beta-ZrSi [Cmcm]; PBEsol; ΔEf: -1.0 eV per atom; vs lab value: ZrSi (B27, Pnma): formation enthalpy = -35.3 kcal/mol, or -0.765 eV/atom (298 K)
ordered NbW0.5Mo0.5O4 [Pmmm, no. 47]; PBEsol; lattice parameter along the a axis: 2.789 angstrom; length of lattice vector b: 6.962 angstrom; unit-cell edge length c: 6.985 angstrom
NiAl2 [I4/mmm]; PBE; mean density of states in a window of roughly ±0.4 eV centred on EF: 0.277 states/eV per atom
thallium indium disulfide-III(11-20) surface [P63/mmc, no. 194], film thickness 7.7 Å; PBEsol; surface energy per unit area: 0.3 J m⁻²
C54-titanium disilicide; PBE (remark: doubtful: it includes the strain energy of another functional's geometry); ΔEf: -0.5 eV per atom; vs lab value: formation enthalpy = -160 kJ/mol, or -0.554 eV/atom (mass spectrometry)
TiS [P63/mmc], (10-10) surface, 5.6 Å film; PBE; surface energy per unit area: 0.9 J m⁻²
W2MoS6, atomically thin sheet; LDA; computed largest gap near EF: 1.637 eV; computed occupied-unoccupied gap: 1.637 eV
ZnScGaO4 [Imma]; PBE; polycrystalline longitudinal elastic wave velocity vl: 7.019 km/s; aggregate shear-wave velocity VS: 3.741 km/s; θD from elastic constants: 551.5 K
CdHg3Zn2Te6 [P1, no. 1]; Stillinger-Weber (force field); aggregate shear-wave velocity VS: 1.562 km/s; θD from elastic constants: 164.6 K
CoPtNi [P4/nmm, no. 129]; EAM (force field); B0: 192 GPa
ordered In0.6Al0.4As [R3m, no. 160], Mg dopant on an In site (site 2 of 3), 1 out of 12; MACE-MPA-0+D3(BJ) (machine-learned potential); energy of substitution: -0.5 eV
Ta4NbC5 [C2/m], (100) surface, 18.3 Å film; PBE; mean density of states in a window of roughly ±0.2 eV centred on EF: 0.306 states/eV per atom
ordered GaP0.2As0.4Sb0.4(11-20) surface [R3m, no. 160], film thickness 6.2 Å; PBE; ionization energy: 4.9 eV
rutile iridium oxide; PBEsol; lattice parameter along the a axis: 4.485 angstrom; unit-cell edge length c: 3.165 angstrom; D_calc: 11.70 g cm⁻³; average nearest-neighbour interatomic distance: 1.959 angstrom; min. internuclear distance: 1.959 angstrom; vs lab value: a = 4.499, c = 3.146 Å (rutile), density = 11.7 g/cm³
HfW3Al2C2 [P3m1], neutral W-on-Hf antisite, 32-atom cell; LDA; mean outward NN displacement Δr around the defect: -0.030 angstrom; maximum host-atom displacement: 0.099 angstrom
ordered GaSe0.25S0.75 [Cm, no. 8], atomically thin sheet, 2L; PBEsol+D3(BJ); direction-averaged hole mass mh (harmonic mean): 3.951 m_e